Simulation summary

Formula  Space group  System  Method  Remark  ΔH<sub>f</sub> [eV atom⁻¹]  experiment
HfO<sub>8</sub>Sn<sub>3</sub>  C222, #21  -  MACE-MPA-0 (machine-learned potential)  -  -2.23  -
GeO<sub>8</sub>Si<sub>3</sub>  P321, #150  P321 order with 12% unlike pairs  DFT-PBE  -  -2.50  -
AgF<sub>6</sub>Rb<sub>2</sub>Ti  Fm-3m, #225  -  r2SCAN+rVV10  doubtful: it includes the strain energy of another functional's geometry  -2.96  -
As<sub>2</sub>Mn<sub>3</sub>P<sub>2</sub>W  Pm, #6  -  PET-OMat-S (machine-learned potential)  -  -0.35  -
TiW<sub>3</sub>  Ama2, #40  -  MACE-MPA-0 (machine-learned potential)  -  0.06  -
As<sub>2</sub>Ga<sub>3</sub>P  Imm2, #44  -  TPSS  -  -0.36  -
CHfNTi  R3m, #160  -  PET-OMat-S (machine-learned potential)  -  -1.39  -
SrReH9  P63/mmc  -  PET-OMat-S+D3(BJ) (machine-learned potential)  -  -0.32  -
LiNbS3  R3c  -  DFT-PBEsol  -  -0.97  -
CsCl-type RuTi  -  -  DFT-r2SCAN  doubtful: it includes the strain energy of another functional's geometry  -0.84  formation enthalpy = -154 kJ/mol, or -0.7981 eV/atom (calorimetry)
InSnSr  Pnma, #62  -  PBE+D3(BJ)  -  -0.55  -
B<sub>4</sub>Fe<sub>2</sub>MnNi  Pm, #6  -  DFT-PBE  doubtful: it includes the strain energy of another functional's geometry  -0.36  -
MoBC  P-6m2  -  PET-OMat-S (machine-learned potential)  -  0.36  -
HfPtSe<sub>2</sub>Te<sub>2</sub>  P2/m, #10  -  r2SCAN+D3(BJ)  -  -0.77  -
ReNb3S8  #160  -  DFT (LDA)  doubtful: it includes the strain energy of another functional's geometry  -1.18  -
HfS<sub>2</sub>Te<sub>2</sub>W  P3m1, #156  -  rev-vdW-DF2  doubtful: it includes the strain energy of another functional's geometry  -0.71  -